Pd2CoTi2Si4 in P-3m1, no. 164, +1.6% [11-20] uniaxial strain by DFT (PBEsol) → average volume per atom 15.3 Å3/atom
Co3Al in Pm-3m, no. 221, (001) biaxial strain, ε = -1.5% by PET-OMat-S (machine-learned potential) → average volume per atom 11.3 Å3/atom
InAlBaPo4 in P422, no. 89 by DFT (PBEsol) → average volume per atom 37.4 Å3/atom
Mg2PbSe2Te in P3m1, no. 156 by PET-OMAD-S (machine-learned potential) → average volume per atom 24.6 Å3/atom
Pt6AgAu in P4/mmm, +1.5% biaxial strain in the (001) plane by DFT (PBEsol) → average volume per atom 15.6 Å3/atom
Zn2CdO3 in P3m1, no. 156, (10-10) biaxial strain, ε = +2.25% by DFT (r2SCAN) → average volume per atom 13.5 Å3/atom
Pt3Co in Pm-3m, no. 221 by MACE-MPA-0 (machine-learned potential) → average volume per atom 14.7 Å3/atom [measured: volume 14.06 Å³/atom (diffraction)]
C2H6Cl2STe in P2_1, no. 4 by HSE06+D3 → average volume per atom 15.6 Å3/atom
Li2GeTe3 in Imm2, no. 44 by DFT (LDA) → average volume per atom 28.7 Å3/atom
NbSrNO2 in P4mm, no. 99 by PET-MAD-S 1.6 (machine-learned potential) → average volume per atom 13.9 Å3/atom
Al4Sc2InN7 in R3m, no. 160 by DFT (PBEsol) → average volume per atom 12.2 Å3/atom
Ni7Mg in Fm-3m by MACE-MPA-0 (machine-learned potential) → average volume per atom 11.4 Å3/atom
CrB3 in R-3m, no. 166 by DFT (LDA) → average volume per atom 7.6 Å3/atom
CuBa2O2Cl2 in I4/mmm, no. 139 by DFT (PBEsol) → average volume per atom 19.3 Å3/atom
PbPd6La in P4/mmm, no. 123 by DFT (PBEsol) → average volume per atom 17.2 Å3/atom
Al2Cu2PtCoZr2 in P-4m2, no. 115 by HISS → average volume per atom 15.0 Å3/atom
Ni2Cd in Pnma, no. 62 by MACE-MPA-0 (machine-learned potential) → average volume per atom 13.8 Å3/atom
Al2Se3 in Pna2_1, no. 33, +1.6% [100] uniaxial strain by DFT (PBEsol) → average volume per atom 21.6 Å3/atom [measured: unstrained Al2Se3 (Cc): volume 24.63 Å³/atom (diffraction)]
AlPbZnZr in Pmmm, no. 47 by DFT (r2SCAN) → average volume per atom 19.6 Å3/atom
Sn5S2SeTe2 in R-3m, no. 166, (0001) biaxial strain, ε = +1.6% by DFT (PBEsol) → average volume per atom 27.3 Å3/atom
C10H4N2S2 in P-1, no. 2, under 4 GPa by PET-OMAD-S+D3(BJ) (machine-learned potential) → average volume per atom 9.8 Å3/atom [measured: C10H4N2S2 (P-1) at ambient pressure: volume 12.78 Å³/atom (173 K, diffraction)]
Si5Ge2Sn3 in Imm2, no. 44 by PET-MAD-S 1.6 (machine-learned potential) → average volume per atom 24.8 Å3/atom
Mg3HgTeSe3 in Imm2 by PET-OMat-S (machine-learned potential) → average volume per atom 29.5 Å3/atom
Cu4AuAg in C2/m, no. 12, -1% [010] uniaxial strain by DFT (r2SCAN) → average volume per atom 13.5 Å3/atom